formula & space group & functional & bulk modulus B [GPa] & experiment \\
\hline
Ni4Sb3Te2 & P-6m2 & r2SCAN & 49 & - \\
CrPoI & F-43m & r²SCAN+rVV10 & 27 & - \\
Li₈LuScTi₄Te₁₃ & P3m1 & PBEsol & 37 & - \\
Ca₇Pm₅Tl₂Sn₂N₄ & P2/m & r²SCAN+rVV10 & 69 & - \\
strontium beryllium germanide SrBeGe & P6₃/mmc & r2SCAN & 57 & - \\
Ti-Ta-Mn compound TiTaMn₄ & P6₃mc & r2SCAN & 88 & - \\
chromium titanium sulfide Cr₃Ti₂S₆ & R-3 & r2SCAN & 88 & - \\
copper nickel oxide CuNi₂O₄ & C2/c & r²SCAN+U & 154 & - \\
Zn2SbAs & P212121 & r²SCAN+rVV10 & 65 & - \\
V-Mn compound VMn & Pm-3m & r2SCAN & 90 & - \\
strontium cobalt palladium arsenide Sr₂CoPdAs₂ & P-6m2 & PBEsol & 71 & - \\
ZnMn2WO6 & R3 & r²SCAN+U+rVV10 & 141 & - \\
Sc3TiO2N2 & P4/mmm & r2SCAN & 211 & - \\
copper zinc oxide CuZnO₂ & Pna2₁ & r²SCAN+U & 128 & - \\
orthorhombic DyFeO₃ & - & r2SCAN & 197 & - \\
Ti-Fe-Pd-Sn compound Ti₄Fe₂Pd₃Sn₄ & P4₂/nmc & r2SCAN & 126 & - \\
niobium molybdenum carbide NbMoC₂ & R-3m & r2SCAN & 332 & - \\
iron titanium oxide Fe₂Ti₂O₇ & C2/m & r²SCAN+U & 208 & - \\
copper magnesium zirconium sulfide Cu₂MgZrS₄ & I-4 & r2SCAN & 73 & - \\
B3C10N3 & Cm & r2SCAN & 138 & - \\
orthorhombic Ni₄B₃ & - & r2SCAN & 277 & - \\
Mn-Ni compound MnNi₃ & P6₃/mmc & r2SCAN & 181 & - \\
CmSeI & Pmmn & r²SCAN+rVV10 & 20 & - \\
CaCr2O4 & Pmma & r²SCAN+U & 139 & CaCr2O4 (Pnma): bulk modulus = 183 GPa (295 K, synchrotron X-ray diffraction to 16.2 GPa) \\
La3Ti4N8 & I4/mmm & r2SCAN & 170 & - \\
rocksalt CdS & - & r2SCAN & 82 & CdS (wurtzite, P63mc): bulk modulus = 62.7 GPa \\
Ti-Co-Be compound TiCo₂Be & Fm-3m & PBEsol & 210 & - \\
VOF & P1 & r²SCAN+U & 162 & - \\
Li₄SbN₃ & Ibca & r2SCAN & 84 & - \\
lithium titanium phosphide Li₁₁TiP₅ & Cm & r2SCAN & 40 & - \\
titanium gallium boride Ti₁₃Ga₃B₂₀ & P-3m1 & r2SCAN & 209 & - \\
beryllium aluminum vanadium oxide BeAl₂VO₆ & P2₁/c & r²SCAN+U & 233 & - \\